First-principles data

We ran DFT (LDA) on Bi2OS2 in P4/nmm (biaxially strained by -2.25% in the (001) plane, cell otherwise fixed) and found that its theoretical smallest direct gap is 0.899 eV. In the lab, unstrained Bi2OS2 (tetragonal layered, CeOBiS2 type, P4/nmm) shows a band gap of 0.99 eV (powder, diffuse reflectance).